DFT (r2SCAN) run on tetragonal potassium cobalt fluoride [#123], +0.75% uniaxial strain parallel to [001] finished: electronic DOS in a window of about ±0.4 eV centered on the Fermi energy = 0.694 states/eV per atom, maximum local spin moment = 2.732 Bohr magnetons, E_strain = 0.097 meV/atom, axial stress under uniaxial loading (tensile positive) = 1.079 GPa [measured: unstrained KCoF3 (P4/mmm): ordered moment 3.33 μB (powder, for Co, neutron diffraction)]
DFT (PBEsol) run on Fe7Pt [I4/mmm] finished: elastic stiffness coefficient c13 = 160.6 GPa, elastic stiffness coefficient c33 = 280.6 GPa, elastic stiffness coefficient c44 = 123.4 GPa, maximum local spin moment = 2.663 Bohr magnetons, Hill-averaged Poisson ratio = 0.302, speed of sound (longitudinal, polycrystalline) = 5.517 km s⁻¹